First-principles data

Compound & Symmetry & Method & Result & observed \\
\hline
tetragonal CuGa$_{5}$Se$_{8}$ & P$\bar{4}$2m & DFT-r2SCAN & effective hole mass m$_{h}$* along the direction of largest mass 15.63 m₀; vertical energy spacing from the valence band edge to the next band below 0.00 eV; smallest vertical gap to the next band up among states near the conduction band edge 0.60 eV; minimum energy spacing between the highest and second-highest valence bands near the band edge 0.00 eV; energy separation between the CBM and the opposite-spin conduction band edge 0.00 eV; energy separation between the VBM and the opposite-spin valence band edge 0.00 eV & - \\
trigonal CsAu$_{3}$Se$_{2}$ & P$\bar{3}$m1 & r²SCAN+rVV10 & effective hole mass m$_{h}$* along the direction of largest mass 1.15 m₀; vertical energy spacing from the valence band edge to the next band below 0.00 eV; smallest vertical gap to the next band up among states near the conduction band edge 0.72 eV; minimum energy spacing between the highest and second-highest valence bands near the band edge 0.00 eV & - \\
double perovskite Ca$_{2}$ZnWO$_{6}$ & - & DFT-r2SCAN & effective hole mass m$_{h}$* along the direction of largest mass 2.66 m₀; vertical energy spacing from the valence band edge to the next band below 0.08 eV; smallest vertical gap to the next band up among states near the conduction band edge 0.05 eV; minimum energy spacing between the highest and second-highest valence bands near the band edge 0.00 eV; energy separation between the CBM and the opposite-spin conduction band edge 0.00 eV; energy separation between the VBM and the opposite-spin valence band edge 0.00 eV & - \\
monoclinic In$_{2}$TeSe$_{2}$ & Cm & DFT-PBE & effective hole mass m$_{h}$* along the direction of largest mass 48.64 m₀; hole density-of-states effective mass 8.30 m₀; vertical energy spacing from the valence band edge to the next band below 0.01 eV; minimum energy spacing between the highest and second-highest valence bands near the band edge 0.00 eV; average in-plane hole effective mass 1.04 m₀ & - \\
rhombohedral AuAlS$_{2}$ & R$\bar{3}$m & r²SCAN+rVV10 & effective hole mass m$_{h}$* along the direction of largest mass 0.67 m₀; vertical energy spacing from the valence band edge to the next band below 1.12 eV; minimum vertical separation between the two lowest conduction bands near the CBM 1.86 eV; minimum energy spacing between the highest and second-highest valence bands near the band edge 0.00 eV & - \\
K2BaSnTe4 & I-42m & r²SCAN+rVV10 & effective hole mass m$_{h}$* along the direction of largest mass 4.12 m₀; vertical energy spacing from the valence band edge to the next band below 0.25 eV; smallest vertical gap to the next band up among states near the conduction band edge 1.57 eV; minimum energy spacing between the highest and second-highest valence bands near the band edge 0.17 eV; energy separation between the CBM and the opposite-spin conduction band edge 0.00 eV; energy separation between the VBM and the opposite-spin valence band edge 0.00 eV & - \\
orthorhombic CdCrS$_{2}$ & I2$_{1}$2$_{1}$2$_{1}$ & DFT-r2SCAN & effective hole mass m$_{h}$* along the direction of largest mass 3.88 m₀; vertical energy spacing from the valence band edge to the next band below 0.16 eV; smallest vertical gap to the next band up among states near the conduction band edge 0.57 eV; minimum energy spacing between the highest and second-highest valence bands near the band edge 0.10 eV & - \\
tetragonal In$_{4}$SnTeI$_{4}$ & I4 & r²SCAN+rVV10 & effective hole mass m$_{h}$* along the direction of largest mass 0.37 m₀; vertical energy spacing from the valence band edge to the next band below 0.71 eV; smallest vertical gap to the next band up among states near the conduction band edge 0.24 eV; minimum energy spacing between the highest and second-highest valence bands near the band edge 0.49 eV; energy separation between the CBM and the opposite-spin conduction band edge 0.00 eV; energy separation between the VBM and the opposite-spin valence band edge 0.00 eV & - \\
rhombohedral BaPb$_{2}$V$_{2}$O$_{8}$ & R$\bar{3}$m & DFT-r2SCAN & effective hole mass m$_{h}$* along the direction of largest mass 2.40 m₀; vertical energy spacing from the valence band edge to the next band below 0.48 eV; smallest vertical gap to the next band up among states near the conduction band edge 0.15 eV; minimum energy spacing between the highest and second-highest valence bands near the band edge 0.23 eV & - \\
stishovite (SiO$_{2}$) & - & DFT-r2SCAN & effective hole mass m$_{h}$* along the direction of largest mass 1.83 m₀; vertical energy spacing from the valence band edge to the next band below 0.88 eV; smallest vertical gap to the next band up among states near the conduction band edge 1.11 eV; minimum energy spacing between the highest and second-highest valence bands near the band edge 0.80 eV & - \\
CaZn2P2 & P-3m1 & DFT-r2SCAN & effective hole mass m$_{h}$* along the direction of largest mass 0.66 m₀; vertical energy spacing from the valence band edge to the next band below 0.00 eV; smallest vertical gap to the next band up among states near the conduction band edge 1.55 eV; minimum energy spacing between the highest and second-highest valence bands near the band edge 0.00 eV; energy separation between the CBM and the opposite-spin conduction band edge 0.00 eV; energy separation between the VBM and the opposite-spin valence band edge 0.00 eV & - \\
trigonal KLiIn$_{2}$Sb$_{2}$ & P3m1 & DFT-r2SCAN & effective hole mass m$_{h}$* along the direction of largest mass 1.01 m₀; hole density-of-states effective mass 0.92 m₀; vertical energy spacing from the valence band edge to the next band below 0.67 eV; minimum energy spacing between the highest and second-highest valence bands near the band edge 0.53 eV & - \\
InSn2Cl5 & I4/mcm & DFT-r2SCAN & effective hole mass m$_{h}$* along the direction of largest mass 4.53 m₀; hole density-of-states effective mass 6.82 m₀; vertical energy spacing from the valence band edge to the next band below 0.10 eV; minimum energy spacing between the highest and second-highest valence bands near the band edge 0.00 eV; ratio of the larger to the smaller of the average electron and hole effective masses 3.35; average effective mass of the heavier carrier 2.17 m₀ & - \\
monoclinic InTe & C2/m & r²SCAN+rVV10 & effective hole mass m$_{h}$* along the direction of largest mass 4.75 m₀; vertical energy spacing from the valence band edge to the next band below 0.46 eV; smallest vertical gap to the next band up among states near the conduction band edge 1.09 eV; minimum energy spacing between the highest and second-highest valence bands near the band edge 0.26 eV; average in-plane hole effective mass 0.23 m₀ & InTe (tetragonal, I4/mcm): hole mass 0.26 m_e \\
trigonal BaAg$_{2}$S$_{2}$ & P$\bar{3}$m1 & r²SCAN+rVV10 & effective hole mass m$_{h}$* along the direction of largest mass 1.27 m₀; vertical energy spacing from the valence band edge to the next band below 0.00 eV; smallest vertical gap to the next band up among states near the conduction band edge 1.64 eV; minimum energy spacing between the highest and second-highest valence bands near the band edge 0.00 eV & - \\
rhombohedral LaAgO$_{2}$ & R$\bar{3}$m & DFT-r2SCAN & effective hole mass m$_{h}$* along the direction of largest mass 1.91 m₀; vertical energy spacing from the valence band edge to the next band below 0.05 eV; smallest vertical gap to the next band up among states near the conduction band edge 2.68 eV; minimum energy spacing between the highest and second-highest valence bands near the band edge 0.00 eV & - \\
wolframite-type ScTaO$_{4}$ & - & DFT-r2SCAN & effective hole mass m$_{h}$* along the direction of largest mass 7.00 m₀; vertical energy spacing from the valence band edge to the next band below 0.07 eV; smallest vertical gap to the next band up among states near the conduction band edge 0.00 eV; minimum energy spacing between the highest and second-highest valence bands near the band edge 0.01 eV; energy separation between the CBM and the opposite-spin conduction band edge 0.00 eV; energy separation between the VBM and the opposite-spin valence band edge 0.00 eV & - \\
cubic double perovskite Sr$_{2}$AlSbO$_{6}$ & - & DFT-r2SCAN & effective hole mass m$_{h}$* along the direction of largest mass 1.71 m₀; vertical energy spacing from the valence band edge to the next band below 0.00 eV; minimum vertical separation between the two lowest conduction bands near the CBM 2.90 eV; minimum energy spacing between the highest and second-highest valence bands near the band edge 0.00 eV & - \\
rhombohedral CaMgTe$_{2}$ & R$\bar{3}$m & r²SCAN+rVV10 & effective hole mass m$_{h}$* along the direction of largest mass 0.99 m₀; vertical energy spacing from the valence band edge to the next band below 0.08 eV; smallest vertical gap to the next band up among states near the conduction band edge 0.07 eV; minimum energy spacing between the highest and second-highest valence bands near the band edge 0.00 eV & - \\
BS & P-3m1 & r²SCAN+rVV10 & effective hole mass m$_{h}$* along the direction of largest mass 1.94 m₀; vertical energy spacing from the valence band edge to the next band below 1.74 eV; smallest vertical gap to the next band up among states near the conduction band edge 0.45 eV; minimum energy spacing between the highest and second-highest valence bands near the band edge 1.64 eV & BS (R-3m): hole mass 0.93 m_e (in the basal plane, 295 K, micro-ARPES) \\
orthorhombic ZrGeTe$_{4}$ & Cmc2$_{1}$ & r²SCAN+rVV10 & effective hole mass m$_{h}$* along the direction of largest mass 0.84 m₀; vertical energy spacing from the valence band edge to the next band below 0.24 eV; smallest vertical gap to the next band up among states near the conduction band edge 0.00 eV; minimum energy spacing between the highest and second-highest valence bands near the band edge 0.14 eV; energy separation between the CBM and the opposite-spin conduction band edge 0.00 eV; energy separation between the VBM and the opposite-spin valence band edge 0.00 eV & - \\
clinopyroxene CaMgGe$_{2}$O$_{6}$ & - & DFT-r2SCAN & effective hole mass m$_{h}$* along the direction of largest mass 7.92 m₀; vertical energy spacing from the valence band edge to the next band below 0.20 eV; smallest vertical gap to the next band up among states near the conduction band edge 1.91 eV; minimum energy spacing between the highest and second-highest valence bands near the band edge 0.10 eV; energy separation between the CBM and the opposite-spin conduction band edge 0.00 eV; energy separation between the VBM and the opposite-spin valence band edge 0.00 eV & - \\
TlAlTiO4 & Imm2 & DFT-r2SCAN & effective hole mass m$_{h}$* along the direction of largest mass 46.39 m₀; vertical energy spacing from the valence band edge to the next band below 0.37 eV; smallest vertical gap to the next band up among states near the conduction band edge 0.58 eV; minimum energy spacing between the highest and second-highest valence bands near the band edge 0.05 eV & - \\
LiSnN & R-3m & r²SCAN+rVV10 & effective hole mass m$_{h}$* along the direction of largest mass 3.55 m₀; vertical energy spacing from the valence band edge to the next band below 1.60 eV; smallest vertical gap to the next band up among states near the conduction band edge 0.74 eV; minimum energy spacing between the highest and second-highest valence bands near the band edge 0.63 eV; average effective mass of the heavier carrier 1.34 m₀; electron vs. hole anisotropy contrast 8.9 & - \\